| Compound | Space group | System | Functional | Result | experiment |
|---|---|---|---|---|---|
| calcium lutetium copper telluride (CaLuCuTe₃) | No. 160 | - | HSE06 hybrid DFT | calculated bandgap energy 1.25 eV | - |
| BaO₇Te₂ | No. 13 | - | r2SCAN meta-GGA | bulk elastic modulus 64 GPa | - |
| MgMn₂Bi₂ intermetallic | No. 134 | - | r²SCAN+rVV10 | heat of formation 0.09 eV/atom | - |
| barium aluminum silicide (BaAlSi) | No. 187 | - | DFT (PBE) | magnetic moment per atom 0.00 Bohr magnetons per atom | - |
| cesium magnesium tin telluride (Cs₂MgSnTe₄) | No. 121 | - | r²SCAN+rVV10 | calculated density 4.93 g/cm³; energy relative to the most stable decomposition products -18 meV atom⁻¹; crystal binding energy relative to isolated atoms 3.06 eV/atom | - |
| B₂CLaOs₆ | No. 139 | - | DFT (PBE) | mean atomic volume 13.9 Å³ per atom | - |
| lanthanum gallium germanide (La₂GaGe₂) | No. 127 | - | r2SCAN meta-GGA | bulk elastic modulus 60 GPa | - |
| sodium lithium zinc sulfide (NaLiZnS₂) | No. 156 | - | HSE06 hybrid DFT | calculated bandgap energy 3.11 eV | NaLiZnS2 (alloy, P-3m1): band gap 3.41 eV (UV-Vis transmission) |
| strontium samarium zirconium fluoride (Sr₂Sm₂Zr₃F₂₂) | No. 12 | - | PBE0 | mean atomic volume 20.2 Å³ per atom | - |
| rubidium potassium gold arsenide (RbK₂Au₃As₂) | No. 166 | - | r²SCAN+rVV10 | magnetic moment per atom 0.00 Bohr magnetons per atom | - |
| FeLiO₄Si | No. 33 | - | r²SCAN+U | calculated density 3.00 g/cm³; energy relative to the most stable decomposition products 50 meV atom⁻¹ | - |
| V3Ni2Si | Fd-3m | double counting: fixed, kelvin: 600 | PBEsol+DMFT at 600 K with a fixed double counting | share of the density of states projected onto magnetic ions at the poorer gap edge in dynamical mean-field theory (0 if there is no gap or a wide band sets it) 0.0 % | - |
| cesium silver selenide (CsAg₃Se₂) | No. 164 | - | HSE06 hybrid DFT | calculated min. direct gap 3.18 eV; calculated density 4.71 g/cm³ | - |
| CsBaFe2O3N | P-1 | - | r2SCAN meta-GGA | magnetic moment per atom 0.00 Bohr magnetons per atom | - |
| Cu₃PSSe₃ | No. 31 | - | r²SCAN+rVV10 | heat of formation -0.24 eV/atom | - |
| barium iron gallium oxide (BaFeGaO₄) | No. 173 | - | r²SCAN+U | mean atomic volume 16.2 Å³ per atom | - |